r²SCAN gives Cu2ZnSiO4 (C2/c) a volume of 10 Å³/atom. r²SCAN predicts that Al3LiCs2F12 (R-3m, rhombohedral) has a volume of 14 Å³/atom. In experiments on it, the volume is 13.71 Å³/atom (diffraction). r²SCAN gives Pd3K2As (P63/mmc, hexagonal) a volume of 20 Å³/atom. r²SCAN gives U3Tl10K2O15 (Cm, monoclinic) a volume of 20 Å³/atom. r²SCANh predicts that IrRhAs (F-43m, cubic) has a volume of 15 Å³/atom. HSE06+D3 gives UO2F2 (R-3m, rhombohedral) a volume of 15 Å³/atom. Experiment gives it a volume of 16.03 Å³/atom (diffraction). r²SCAN gives CsSrH3 (Pm-3m) a volume of 23 Å³/atom. PBEsol gives Ca3PBrCl2 (P4/mmm, tetragonal) a volume of 26 Å³/atom. r²SCAN+rVV10 gives HgHf2CS2 (R-3m) a volume of 20 Å³/atom. r²SCAN gives Ga8Rh7 (R-3m, rhombohedral) a volume of 14 Å³/atom. r²SCAN gives Co2NbZrAs2 (P21/m, monoclinic) a volume of 14 Å³/atom. r²SCAN+rVV10 predicts that ordered Mg0.2Cd0.8Cl2 (R-3m, rhombohedral) has a volume of 24 Å³/atom. r²SCAN gives BiNaO3 (R3c, rhombohedral) a volume of 13 Å³/atom. Measurements on BiNaO3 (R-3) find a volume of 14.30 Å³/atom (diffraction). r²SCAN predicts that Pd6As2P (I4/mmm, tetragonal) has a volume of 16 Å³/atom. r²SCAN predicts that AcWN3 (R3c) has a volume of 14 Å³/atom. r²SCAN gives Ir5Sc2GeB2 (P4/mbm, tetragonal) a volume of 13 Å³/atom. PBE predicts that L10 NiMn has a volume of 12 Å³/atom. In experiments on NiMn (P4/mmm), the volume is 11.89 Å³/atom (diffraction). r²SCAN+rVV10 gives Ir3Ru3Cs2P5 (I-4m2, tetragonal) a volume of 20 Å³/atom. r²SCAN+rVV10 gives RhAsO4 (I41md, tetragonal) a volume of 10 Å³/atom. r²SCAN gives Al2ZnO4 spinel a volume of 9 Å³/atom. In experiments on Al2ZnO4 (Fd-3m), the volume is 9.46 Å³/atom (diffraction). r²SCAN gives Al4PtCaSi2 (R-3m, rhombohedral) a volume of 20 Å³/atom. r²SCAN gives CdSrBaF6 (P3m1, trigonal) a volume of 16 Å³/atom. PBE predicts that Ga2La (P4/nmm, tetragonal) has a volume of 24 Å³/atom. Measurements on Ga2La (P6/mmm) find a volume of 23.72 Å³/atom (293 K, diffraction). HSE06 predicts that EuO (Fm-3m, cubic) has a volume of 17 Å³/atom. When it is measured, the volume is 17.01 Å³/atom (diffraction).